We ran r²SCAN on Al5Ag4Ca2 (space group Fmmm, orthorhombic) and found that its volume per atom is 20.3 Å3/atom.

We ran r²SCAN on Sn2Ga4NiLa2 (space group I4/mmm, tetragonal) and found that its volume per atom is 21.7 Å3/atom.

When ordered Ba0.25Sr0.75Pt2 (space group R3m, rhombohedral) is calculated with r²SCAN, the volume per atom is 20.3 Å3/atom.

As measured, C12H14I2N2O8 (P-1) has a volume of 11.61 Å³/atom (298 K, diffraction). We ran r2SCAN+rVV10 on C12H14I2N2O8 (space group P-1, triclinic) and found that its volume per atom is 10.8 Å3/atom.

When C11H17N3O3 (space group Pc) is calculated with r2SCAN+rVV10, the volume per atom is 7.9 Å3/atom.

As measured, TlSc3B (Pm-3m) has a volume of 18.47 Å³/atom (diffraction). We ran r²SCAN on TlSc3B (space group Pm-3m, cubic) and found that its volume per atom is 20.4 Å3/atom.

Experiment gives PdEuGe (P21/c) a volume of 22.18 Å³/atom (diffraction). We ran r²SCAN on PdEuGe (space group P21/c, monoclinic) and found that its volume per atom is 21.9 Å3/atom.

In the lab, KYSe2O6 (Pnma) shows a volume of 16.55 Å³/atom (298 K, diffraction). We ran r²SCAN on KYSe2O6 (space group Pnma, orthorhombic) and found that its volume per atom is 16.8 Å3/atom.

When Bi4Ag3MgSr2 (space group P-4m2, tetragonal) is calculated with r2SCAN+rVV10, the volume per atom is 28.4 Å3/atom.

When Ta2Nb3In (space group P4/mmm) is calculated with r²SCAN, the volume per atom is 18.6 Å3/atom.

We ran r2SCAN+rVV10 on YLa4Se5 (space group I4/mmm, tetragonal) and found that its volume per atom is 27.2 Å3/atom.

In the lab, SnAg3 (Pmmn) shows a volume of 18.49 Å³/atom (diffraction). When SnAg3 (space group Pm-3m, cubic) is calculated with r²SCAN, the volume per atom is 18.9 Å3/atom.

We ran r²SCAN on Pr2ReC2 (space group Pnma) and found that its volume per atom is 18.8 Å3/atom.

When ZnInVCl6 (space group C2) is calculated with r2SCAN+U+rVV10, the volume per atom is 25.8 Å3/atom.

As measured, AuNaGe (Imm2) has a volume of 20.09 Å³/atom (diffraction). When AuNaGe (space group Imm2, orthorhombic) is calculated with r²SCAN, the volume per atom is 20.1 Å3/atom.

When Sn4Ag3PtBa2 (space group P-4m2, tetragonal) is calculated with r²SCAN, the volume per atom is 26.2 Å3/atom.

When GdKTeSe (space group R3m, rhombohedral) is calculated with r2SCAN+rVV10, the volume per atom is 32.2 Å3/atom.

As measured, NdBO3 (Pnma) has a volume of 11.73 Å³/atom (diffraction). We ran r²SCAN on NdBO3 (space group Pnma) and found that its volume per atom is 11.7 Å3/atom.

When SnInMgSc (space group Pmmm, orthorhombic) is calculated with r²SCAN, the volume per atom is 22.1 Å3/atom.

When Bi2PtS (space group R-3m, rhombohedral) is calculated with r²SCAN, the volume per atom is 24.0 Å3/atom.

We ran r²SCAN on Co7Fe (space group Im-3m, cubic) and found that its volume per atom is 11.1 Å3/atom.

We ran r²SCAN on Ce3CuS6 (space group Cmc21) and found that its volume per atom is 23.3 Å3/atom.

When AlIr3La2Si4 (space group P-4m2, tetragonal) is calculated with r²SCAN, the volume per atom is 18.0 Å3/atom.

When Sn2Ga2Mg3 (space group C2/m, monoclinic) is calculated with r²SCAN, the volume per atom is 23.2 Å3/atom.